First-principles data

r2SCAN meta-GGA predicts that orthorhombic Ru2ScTa2 in Cmcm has a L* of 80, a CIELAB red-green coordinate a* of 0.00, a colour coordinate b* of -2 and a C*_ab of 2.
r²SCAN with spin–orbit coupling predicts that rhombohedral AsCaSY in R3m has a valence-band spin splitting of 0.00 meV, a spin-orbit-induced spin splitting in the conduction band of 0.00 meV and a spin-splitting strength α in the conduction band of 0.11 eV Å.
r²SCAN+rVV10 predicts that 2H ε-GaSe has an incompressibility of 32 GPa. Measurements on it find a bulk modulus of 35.5 GPa (synchrotron X-ray diffraction in a diamond anvil cell).
r2SCAN meta-GGA gives Y3Co2Ge4 in C2/m a density of states at the Fermi energy of 0.36 per eV per atom.
r²SCAN+U predicts that monoclinic Mg2MnO6Sb in P21/m has a 3d orbital population per Mn atom (occupied states) of 4.9, an occupied Mn 3d band centre relative to the VBM of -3.67 eV, a 5s orbital population per Sb atom (occupied states) of 0.7, an occupied Sb 5s band centre relative to the VBM of -9.03 eV, a 5p orbital population per Sb atom (occupied states) of 1.1 and an occupied Sb 5p band centre relative to the VBM of -5.77 eV.
r²SCAN+U predicts that MnRhTiO6 in P-31c has a Bader volume averaged over Mn sites of 6.9 Å3, a Bader volume averaged over Rh sites of 10.6 Å3, a Bader volume averaged over Ti sites of 6.6 Å3 and a Bader volume averaged over O sites of 10.7 Å3.
r2SCAN meta-GGA predicts that orthorhombic AlGe2Y2 in Immm has an incompressibility of 85 GPa.
r2SCAN meta-GGA gives cubic Mn4N12P6S in I-43m a mean atoms-in-molecules (AIM) charge on Mn of 1.39 e, a mean atoms-in-molecules (AIM) charge on P of 3.65 e, a mean atoms-in-molecules (AIM) charge on N of -2.18 e and a mean atoms-in-molecules (AIM) charge on S of -1.27 e.
r2SCAN meta-GGA predicts that NiGeTaO6 in P42nm has an average nickel spin moment with its induced spin polarisation included of 1 μB.
r²SCAN+U+rVV10 gives InCrF6 in C2/m an abs(C_Q) for Cr of 4.58 MHz and a highest pure quadrupole resonance frequency of chromium of 2.30 MHz.
r2SCAN meta-GGA predicts that tetragonal Ga2Ru3Ti in P4/mmm has an E_form of -0.6 eV per atom.
r²SCAN+U+rVV10 gives CsCoCl3 in P63/mmc a m*_DOS (electrons) of 17 m₀, a conduction band effective density of states N_c at 300 K of 1.8e+21 cm^-3, a gap to the next-higher conduction band in the same spin channel of 0.00 eV, a m_h of 3.2 m₀, a hole DOS effective mass of 5.5 m₀ and a valence band effective density of states N_v at 300 K of 3.2e+20 cm^-3.
r2SCAN meta-GGA predicts that rhombohedral Au3S3Sb in R3c has a 5d orbital population per Au atom (occupied states) of 9.6, an occupied Au 5d band centre relative to the VBM of -3.09 eV, a 5s orbital population per Sb atom (occupied states) of 1.8, an occupied Sb 5s band centre relative to the VBM of -8.42 eV, a 5p orbital population per Sb atom (occupied states) of 2.5 and a 3p orbital population per S atom (occupied states) of 4.6.
r2SCAN meta-GGA predicts that K2BiCu3F12 in R-3m has a calculated full band gap of the gapped spin channel of 3.81 eV.
r2SCAN meta-GGA gives Ag6Al5 in P1 a R at λ = 450 nm of 70 %, a R at λ = 550 nm of 75 %, a R at λ = 633 nm of 78 % and a R at λ = 650 nm of 78 %.
r2SCAN meta-GGA predicts that orthorhombic AgCaO2 in Cmmm has a plasma energy of 2.66 eV, an rms Fermi velocity ⟨v_F²⟩^(1/2) of 4.30 ×10⁵ m/s, a resistivity–mean free path product (ρλ) of 30.8 ×10⁻¹⁶ Ω m², a ħω_p,min of 1.86 eV, a highest plasma frequency ω_p in any direction of 3.12 eV and a resistivity × MFP along the best axis of 23.9 ×10⁻¹⁶ Ω m².